Calculated properties

crystal & space group & case & expt. & theory & remark & result \\
\hline
rock-salt BaS & Fm-3m & -1% biaxial strain in the (001) plane & unstrained BaS (Fm-3m): volume 32.58 Å³/atom (diffraction) & DFT-PBE & - & average volume per atom 34 Å³/atom \\
PbCdSe2 & R-3m & - & - & DFT-PBEsol & - & average volume per atom 25 Å³/atom \\
rhombohedral barium metatitanate & #160 & +3% uniaxial strain along [0001], other dimensions held & - & DFT-r2SCAN & doubtful & harmonic average of the effective mass of holes over crystal directions 1.277 m0 \\
Hf2ZrC2N & P-3m1 & - & - & SevenNet-l3i5 (machine-learned potential) & - & Voigt–Reuss–Hill shear modulus 139.5 GPa; isotropic Young's modulus in the Voigt–Reuss–Hill (VRH) scheme 349.2 GPa; C11 422.6 GPa; C12 147.5 GPa; C13 142.4 GPa; C33 404.3 GPa \\
AgIn3 & P-6m2 & - & - & DFT-r2SCAN & - & ρλ along the c-axis 9.105 10⁻¹⁶ Ω m² \\
ScInGaN$_{3}$ & #156 & - & - & GW (G₀W₀@PBEsol) & - & calculated E$_{gap}$ 2.6 eV \\
HfMoN2 & P-6m2 & - & - & DFT-PBEsol & doubtful & basal-plane ρ$_{e}$-ph at room temperature 123.3 micro-ohm cm; 300 K lattice-scattering resistivity along c 155.1 micro-ohm cm; e-ph coupling constant 2.108; conduction-electron mean free path at room temperature 0.931 nm \\
W$_{2}$MoN$_{3}$ & #187 & - & - & PET-MAD-S 1.6 (machine-learned potential) & - & Voigt–Reuss–Hill shear modulus 120.9 GPa; isotropic Young's modulus in the Voigt–Reuss–Hill (VRH) scheme 322.1 GPa; C11 505.8 GPa; C12 198.3 GPa; C13 223.5 GPa; C33 592.7 GPa \\
hawleyite (cadmium monosulfide) & - & +2.4% biaxial strain in the (001) plane, other dimensions held & unstrained CdS (hexagonal, P63mc): electron mass 0.21 m_e & GLLB-SC & - & electron effective mass m* 0.16 m0 \\
cadmium(II) telluride & - & +1.2% biaxial strain in the (001) plane & unstrained CdTe (F-43m): band gap 1.49 eV (300 K) & PBE0 & - & calculated E$_{gap}$ 2.0 eV \\
pyrite-type MgSe$_{2}$ & #205 & - & - & PET-OMAD-S (machine-learned potential) & - & average volume per atom 22 Å³/atom \\
LaCo$_{2}$B$_{2}$ & #139 & +3% uniaxial strain along [001], other dimensions held & unstrained LaCo2B2 (I4/mmm): band gap 0 eV (metallic, no gap) & DFT-r2SCAN & - & calculated E$_{gap}$ 0.0 eV \\
rock-salt LaSe & Fm-3m & - & volume 27.60 Å³/atom (diffraction) & DFT-r2SCAN & - & average volume per atom 28 Å³/atom \\
hexagonal zinc monosulfide & - & - & C33 140.8 GPa, C44 28.6 GPa, Poisson's ratio 0.31 (single crystal); ZnS (F-43m): transverse speed of sound 2.776 km/s (295 K, Voigt-Reuss-Hill average of measured elastic constants); ZnS (phase not stated): Debye temperature 315 K; ZnS (sphalerite, F-43m): longitudinal speed of sound 5.31 km/s (mean value for mineral) & DFT-PBEsol & - & C33 150.7 GPa; C44 28.33 GPa; Voigt-Reuss-Hill Poisson ratio ν$_{VRH}$ 0.313; polycrystalline longitudinal sound velocity 5.431 km/s; polycrystalline transverse sound velocity 2.833 km/s; Debye temperature (elastic) 352.6 K \\
zinc blende SiGe & #216 & -0.5% biaxial strain in the (001) plane & - & DFT-PBE & - & harmonic average of the effective mass of holes over crystal directions 0.153 m0 \\
IrCu & #59 & - & - & DFT-r2SCAN & without LO-TO splitting & top zone-centre optical mode 224 cm^-1 \\
α-titanium & #194 & at 10 GPa & Ti (P63/mmc) at ambient pressure: volume 17.66 Å³/atom (diffraction) & GFN1-xTB (tight binding) & - & average volume per atom 17 Å³/atom \\
Ti2AlN & P63/mmc & +1.2% biaxial strain in the (0001) plane & unstrained Ti2AlN (P63/mmc): a = 2.987 Å (powder, X-ray diffraction), density 4.31 g/cm³ (ceramic) & DFT-PBEsol & - & a-axis length 3.000 Å; lattice constant c 13.43 Å; density ρ 4.337 g/cm^3; nearest-neighbor distance averaged over all atoms 2.258 Å; shortest Al nearest-neighbour distance 2.816 Å; longest Al bond length in the first coordination shell 3.000 Å \\
HfSiC$_{2}$ & #156 & at 6 GPa & - & PET-OMAD-S (machine-learned potential) & - & average volume per atom 13 Å³/atom \\
In4P3Sb & I-42m & - & - & DFT (LDA) & - & calculated E$_{g}$^dir 0.210 eV \\
MoCu & P4/mmm & - & - & DFT-PBE & - & frequency of the lowest Γ-point optical mode (negative values denote imaginary frequencies) 160.2 cm^-1 \\
CsRb$_{3}$I$_{4}$ & #221 & - & - & DFT-PBEsol & - & polycrystalline longitudinal sound velocity 2.175 km/s; polycrystalline transverse sound velocity 1.164 km/s; Debye temperature (elastic) 104.5 K \\
layered LiRhO$_{2}$ & - & - & - & DFT-PBEsol & - & static k value 23 \\
wurtzite cadmium(II) selenide & - & at 2 GPa & CdSe (P63mc) at ambient pressure: volume 28.05 Å³/atom (diffraction) & DFT-PBEsol & - & average volume per atom 27 Å³/atom \\
iron diselenide & #205 & - & density 7.34 g/cm³ (dzharkenite, pyrite type, from X-ray cell), a = 5.786 Å (pyrite, single crystal, FeSe2-x, x from 0 to 0.05, high-pressure synthesis) & DFT-PBEsol & - & density ρ 7.700 g/cm^3; nearest-neighbor distance averaged over all atoms 2.358 Å; a-axis length 5.692 Å; avg. NN distance at the Se site (4 neighbors) 2.389 Å \\
T2-MgAl$_{2}$C$_{2}$ & - & -1% uniaxial strain along [11-20] & - & DFT-PBEsol & - & bulk elastic modulus 141 GPa \\
bcc elemental tantalum & - & - & volume 18.06 Å³/atom (diffraction) & spline MEAM (force field) & - & average volume per atom 18 Å³/atom \\
WTaCSi & P3m1 & - & - & DFT-PBE & - & mean density of states in a window of roughly ±0.2 eV centred on E$_{F}$ 0.616 states/eV per atom; Fermi-surface average of v$_{F}$ 3.212 10⁵ m/s \\
hcp metallic silver & #194 & +1% biaxial strain in the (0001) plane & unstrained Ag (Fm-3m): plasma energy 9.1 eV (Drude, interband term separate), plasma energy 9.1 eV (300 K, infrared Drude fit), plasma energy 9 eV & DFT-PBEsol & - & mean density of states in a window of roughly ±0.2 eV centred on E$_{F}$ 0.291 states/eV per atom; Fermi-surface average of v$_{F}$ 12.82 10⁵ m/s; direction-averaged Drude plasma frequency 8.944 eV; unscreened plasma energy in the basal plane 8.884 eV; c-axis Drude plasma frequency 9.061 eV; mean ρ$_{0}$ × λ over crystal directions 8.314 10⁻¹⁶ Ω m² \\
HfPtSi & #216 & -1.5% biaxial strain in the (111) plane & unstrained HfPtSi (Pnma): volume 15.91 Å³/atom (diffraction) & SevenNet-l3i5 (machine-learned potential) & - & average volume per atom 19 Å³/atom \\
D03 Cu$_{3}$Al & - & at 10 GPa & - & DFT-r2SCAN & - & average volume per atom 11 Å³/atom \\
hunchunite (Au$_{2}$Pb) & - & - & volume 20.75 Å³/atom (diffraction) & DFT-PBEsol & - & average volume per atom 21 Å³/atom \\